{"formula": "AgSnBi", "sg": "F-43m, cubic", "xc": "HSE12+SOC", "calculated band gap [eV]": 0.00}
{"formula": "KAgO2", "sg": "Pmmm", "xc": "HSE12", "calculated band gap [eV]": 2.82}
{"formula": "BaAl2O4", "sg": "P6_322, hexagonal", "case": "+2.4% (0001) biaxial strain, out-of-plane dimension fixed", "xc": "HSE06", "calculated band gap [eV]": 5.38, "measured": "BaAl2O4 (P63): optical gap = 6.5 eV (roughly, at 10 K, by ultraviolet excitation spectroscopy, on a powder)"}
{"formula": "Ta2PdNi3Al2", "sg": "P3m1, trigonal", "xc": "LDA", "calculated band gap [eV]": 0.00}
{"formula": "Co7Al", "sg": "Fm-3m, cubic", "case": "+0.75% isotropic strain within the (001) plane", "xc": "AM05", "calculated band gap [eV]": 0.00}
{"formula": "InGaAl5Sb7", "sg": "R3m, rhombohedral", "xc": "PBEsol+D3(BJ)", "calculated band gap [eV]": 0.35}
{"formula": "C20H10N4O2", "sg": "P-1, triclinic", "xc": "HSE06+D3(BJ)", "calculated band gap [eV]": 1.82}
{"formula": "SrTi3O7", "sg": "P2_1/m, monoclinic", "case": "ε = +2% along [100], all other strain components zero", "xc": "r2SCANh", "calculated band gap [eV]": 3.75}
{"formula": "Zr5Ru4In", "sg": "P4/mmm, tetragonal", "case": "ε = +2.4% along [100], all other strain components zero", "xc": "HSE06", "calculated band gap [eV]": 0.00}
{"formula": "ScOF", "sg": "Pmmn", "xc": "QSGW", "calculated band gap [eV]": 8.89}
{"formula": "TiPdGe", "sg": "Pnma, orthorhombic", "case": "-0.5% isotropic strain within the (100) plane", "xc": "vdW-DF3-opt1", "calculated band gap [eV]": 0.00}
{"formula": "Cu2HfTe3", "sg": "C2/m, monoclinic", "case": "-1.2% [100] uniaxial strain", "xc": "HSE06", "calculated band gap [eV]": 0.71}